First-principles data

According to SCAN0, tetragonal AlGa2NP2 (space group #119) (-3.6% biaxial strain in the (001) plane, other dimensions held) has a calculated band gap of 2.30 eV.

At the rev-vdW-DF2 level, TeSe2 (space group R-3m) (+1.5% uniaxial strain along [1-100], other dimensions held) shows a calculated band gap of 0.00 eV.

According to DFT-r2SCAN, orthorhombic scandium dioxide (space group #71) has a calculated band gap of 3.76 eV.

According to DFT-HSE06, Ca2PtPd (space group P4/mmm) has a calculated band gap of 0.00 eV.

According to RS-DDH, monoclinic ordered MgTe0.5S0.5 (space group #8) has a calculated band gap of 3.31 eV.

According to HISS, tetragonal AuBa2 (space group #139) has a calculated band gap of 0.00 eV.

According to DFT-HSE06, tetragonal NbLu2PO8 (space group #111) has a calculated band gap of 5.02 eV.

At the PBEsol+D3 level, chalcopyrite MgSnAs2 (space group I-42d) (on the lattice of CdSnAs2) shows a calculated band gap of 0.32 eV.

According to WC, trigonal Be2MgP2 (space group #164) has a calculated band gap of 0.64 eV.

At the DFT-r2SCAN level, orthorhombic CuZnCsSe2 (space group #67) shows a calculated band gap of 2.34 eV.

At the DFT-HSE06 level, monoclinic Nb2Ba2O7 (space group #12) (at 8 GPa) shows a calculated band gap of 5.07 eV.

In experiments on unstrained AlSb (F-43m), the band gap is 1.68 eV (27 K). According to DFT-HSE06, cubic aluminum antimonide (-1.2% biaxial strain in the (001) plane) has a calculated band gap of 1.68 eV.